Within WC, ZrLiSi (space group P-6m2) is found to have an electronic density of states near the Fermi level (within about 0.2 eV) of 0.657 states/eV per atom and an average Fermi velocity of 2.622 10⁵ m/s.
Within r2SCAN, Pd (space group Fm-3m) (-0.8% biaxial strain in the (110) plane) is found to have an electronic density of states near the Fermi level (within about 0.2 eV) of 2.136 states/eV per atom, an average Fermi velocity of 2.938 10⁵ m/s, a direction-averaged Drude plasma frequency of 7.348 eV, a product of resistivity and electron mean free path, averaged over directions of 4.414 10⁻¹⁶ Ω m², an E(ε) − E(0) of 1.198 meV per atom and a ⟨σ∥⟩ (tension positive) of -1.713 GPa. Measurements on unstrained Pd (Fm-3m) find a plasma energy of 5.46 eV (Drude fit by eye to infrared optical constants).
Within LDA, AlZnRh2 (space group Fm-3m, cubic) (ε_[001] = +1%, uniaxial) is found to have an electronic density of states near the Fermi level (within about 0.2 eV) of 0.273 states/eV per atom, an average Fermi velocity of 7.829 10⁵ m/s, an E(ε) − E(0) of 0.872 meV per atom and a σ_uniaxial (tensile > 0) of 2.209 GPa.
Ni2SrSi2N (space group I4/mmm, tetragonal) (ε_[100] = +1%, uniaxial) was studied in r2SCAN, where its electronic density of states near the Fermi level (within about 0.2 eV) equals 0.328 states/eV per atom, its E(ε) − E(0) equals 0.541 meV per atom and its σ_uniaxial (tensile > 0) equals 1.277 GPa.
Within r²SCAN+rVV10, LuO3 (space group Cmcm, orthorhombic) (+2% biaxial strain in (001), no Poisson relaxation) is found to have an electronic density of states near the Fermi level (within about 0.2 eV) of 1.084 states/eV per atom, an E(ε) − E(0) of 5.644 meV per atom and a ⟨σ∥⟩ (tension positive) of 4.005 GPa.
gold(II) sulfate (space group I-4, tetragonal) was studied in HSE06, where its electronic density of states near the Fermi level (within about 0.2 eV) equals 0.574 states/eV per atom.
Within r2SCAN, Ti2CAs (space group R3m, rhombohedral) is found to have an electronic density of states near the Fermi level (within about 0.2 eV) of 0.632 states/eV per atom, an average Fermi velocity of 3.733 10⁵ m/s, a direction-averaged Drude plasma frequency of 4.555 eV, a basal-plane Drude plasma energy ħω_p of 4.319 eV, an intraband plasma frequency ωp (E ∥ c) of 4.992 eV and a product of resistivity and electron mean free path, averaged over directions of 10.02 10⁻¹⁶ Ω m².
V7Ge (space group Pm-3) was studied in BEEF-vdW, where its electronic density of states near the Fermi level (within about 0.2 eV) equals 0.998 states/eV per atom.
ScTiRu (space group P-62m) was studied in HSE03, where its electronic density of states near the Fermi level (within about 0.2 eV) equals 0.931 states/eV per atom.
Within PBEsol, RhLaP (space group P-6m2, hexagonal) is found to have an electronic density of states near the Fermi level (within about 0.2 eV) of 0.669 states/eV per atom, an average Fermi velocity of 4.100 10⁵ m/s, a Voigt–Reuss–Hill shear modulus of 36.64 GPa, a Hill-averaged Young's modulus of 100.2 GPa, an elastic tensor component C11 of 201.6 GPa and an elastic tensor component C12 of 139.3 GPa.
Within HSE06, MnPt5 (space group Cmmm) (-2% biaxial strain in the (010) plane) is found to have an electronic density of states near the Fermi level (within about 0.2 eV) of 0.446 states/eV per atom, a spin polarization around the Fermi energy of 12.95 %, a maximum local spin moment of 4.337 μ_B, an E(ε) − E(0) of 12.11 meV per atom and a ⟨σ∥⟩ (tension positive) of -6.701 GPa.
FeCrV4 (space group P4/mmm, tetragonal) was studied in HSE06, where its electronic density of states near the Fermi level (within about 0.2 eV) equals 0.427 states/eV per atom.